Compound  Symmetry  System  Method  Volume [Å³ per atom]  lab value
palladium indium arsenide (Pd5InAs)  P4/mmm, #123  -  PET-MAD-S 1.6 (machine-learned potential)  16  -
scandium tantalum boride (ScTaB2)  Pmn21, #31  -  PET-MAD-S 1.6 (machine-learned potential)  12  -
beta-Sn3N4  P63/m  +1% biaxial strain in the (0001) plane  PBEsol+D3  17  -
hexagonal La2O3  P-3m1, #164  -2% isotropic strain within the (0001) plane  DFT (PBEsol)  16  unstrained La2O3 (Ia-3): volume 18.62 Å³/atom (diffraction)
tantalum niobium nitride (TaNb2N3)  C2/m, #12  -  DFT (PBE)  11  -
barium titanium tin oxide (Ba2TiSnO6)  P4/mmm, #123  -0.5% isotropic strain within the (001) plane  CHGNet 0.3.0 (machine-learned potential)  14  -
rock-salt TiN  Fm-3m  -  r²SCAN+rVV10  9  volume 9.51 Å³/atom (diffraction)
Sn2Si2CGe3  R3m, #160  -3% isotropic strain within the (0001) plane  PET-MAD-S 1.6 (machine-learned potential)  21  -
Ge2SbGaTe5  P3m1  -  rev-vdW-DF2  28  -
tantalum niobium titanium carbide (Ta3NbTi2C6)  Pm, #6  +1.5% isotropic strain within the (001) plane  SevenNet-l3i5 (machine-learned potential)  11  -
zinc blende ZnSe  F-43m, #216  -  DFT (PBEsol)  22  volume 22.76 Å³/atom (diffraction)
tin sulfide (SnS)  Pnma, #62  -  DFT (PBE)  26  volume 24.19 Å³/atom (diffraction)
intermetallic Ir2Co5Ni  C2/m, #12  -0.8% strain applied along the [100] axis  DFT (PBEsol)  11  -
Ta5Ni  Cmmm  at 7.5 GPa  SevenNet-l3i5 (machine-learned potential)  17  -
CsKHfF6  P3m1  +1.2% biaxial strain in the (0001) plane  DFT (PBE)  19  -
η′-Cu6Sn5  -  -  PET-MAD-S 1.6 (machine-learned potential)  18  volume 17.78 Å³/atom (diffraction)
iridium palladium silicide (IrPdSi2)  Pmm2, #25  -  DFT (PBEsol)  14  -
MgZnSiO4  Imma, #74  -  DFT (PBEsol)  10  -
copper indium gallium selenide (Cu2InGaSe4)  Ama2, #40  -  MACE-MPA-0 (machine-learned potential)  24  -
CuPt-ordered AlGaAs2  R3m  -  GFN1-xTB (tight binding)  23  -
intermetallic La2Ni8ZnGa  P-6m2, #187  -  DFT (PBEsol)  14  -
tantalum niobium phosphide (TaNbP2)  Pmm2, #25  Pmm2 site ordering, fraction of unlike pairs = 12%  DFT (PBE)  16  -
Li2S  Fm-3m  at 4 GPa  r²SCAN+rVV10  14  Li2S (Fm-3m) at ambient pressure: volume 15.62 Å³/atom (diffraction)
Hf3Mo3CN5  P2/m, #10  -  PET-MAD-S 1.6 (machine-learned potential)  11  -
Na2TlBC2  P-6m2  -  PET-MAD-S 1.6 (machine-learned potential)  15  -
In2Cu  Fm-3m  at 20 GPa, started as I4/mmm  DFT (PBEsol)  17  -
intermetallic Hf6MoGa2  P-62m, #189  -  PET-OMat-S (machine-learned potential)  20  -
lanthanum cobalt nickel telluride (La2CoNiTe6)  R-3, #148  -  MACE-MPA-0 (machine-learned potential)  26  -
lithium strontium tantalum oxide (Li2SrTa2O7)  I4/mmm, #139  -  DFT (PBE)  12  volume 11.83 Å³/atom (diffraction)
Rb2MoCl6  Fm-3m  -  PET-OMat-S (machine-learned potential)  30  -
3C-SiC  F-43m  +1.5% biaxial strain in the (111) plane  GFN1-xTB (tight binding)  12  unstrained SiC (F-43m): volume 10.35 Å³/atom (diffraction)
europium zinc sulfide (EuZnS2)  R-3m, #166  -  DFT (PBE)  21  -